crystal  symmetry  system  method  result  experiment
CsKTaCl6  I-4m2  -  DFT (PBE)  volume 31.0 Å³ per atom  -
M'-YTaO4  -  (010) facet, 5.4 Å thick layer  HSE06@PBE  theoretical band gap 6.64 eV  YTaO4 (P2/c): optical gap 5.1 eV (at an unstated temperature, from absorption and luminescence, on a powder)